First-principles data

At the PBE+D3 level, cubic IrZr [Pm-3m, No. 221] shows a μ_spin(Ir) of 0.00 Bohr magnetons.
According to HSE06, honeycomb lithium iridate has a μ_spin(Ir) of 0.53 Bohr magnetons. In experiments on it, the ordered moment is 0.4 μB (for Ir, 5.9 K, neutron powder diffraction).
According to vdW-DF-cx, rutile iridium oxide has a μ_spin(Ir) of 0.00 Bohr magnetons.
At the r²SCANh level, cubic IrHo [Pm-3m, No. 221] (remark: 4f moments left out) shows a μ_spin(Ir) of 0.33 Bohr magnetons.
According to vdW-DF-cx, orthorhombic calcium iridate [Cmcm, No. 63] has a μ_spin(Ir) of 0.25 Bohr magnetons.